Calculated properties

| formula | space group | system | functional | remark | mean atomic volume [Å^3/atom] | observed |
|---|---|---|---|---|---|---|
| ordered InTe$_{0.5}$Se$_{0.5}$ | No. 160 | - | PET-OMat-S+D3(BJ) (machine-learned potential) | - | 32 | - |
| Au$_3$Al$_2$GaTe$_6$ | No. 8 | - | revPBE | - | 33 | - |
| MgCo$_3$O$_4$ | No. 10 | -2.4% uniaxial strain along [010] | rigid-ion Morse (force field) | doubtful | 9 | - |
| KBe2BO3F2 | R32 | - | r2SCAN+D3(BJ) | - | 11 | volume = 11.78 Å³/atom (diffraction) |
| ordered Cs$_{0.5}$K$_{0.5}$I | No. 166 | at 2 GPa | PBEsol | - | 43 | - |
| ordered SrHf$_{0.5}$Ti$_{0.5}$O$_3$ | No. 87 | - | PBE+U | - | 13 | - |
| ordered Ge$_{0.9}$Si$_{0.1}$ | No. 160 | -1.2% biaxial strain in the (0001) plane | GFN1-xTB (tight binding) | - | 24 | - |
| Nb$_2$MnSi$_6$ | No. 21 | - | MACE-MPA-0 (machine-learned potential) | - | 14 | - |
| Au$_2$Br$_3$ | No. 167 | - | PET-OMat-S (machine-learned potential) | - | 27 | - |
| RhSi | No. 14 | -0.75% biaxial strain in the (001) plane | PBE | - | 13 | unstrained RhSi (P21/c): volume = 13.04 Å³/atom (diffraction) |
| CdSnO$_3$ | No. 12 | - | LDA | doubtful: it relaxed to a cell whose proportions differ from the given one's by over 8% | 13 | - |
| In4Ga2PAs5 | C2 | - | PBE | - | 27 | - |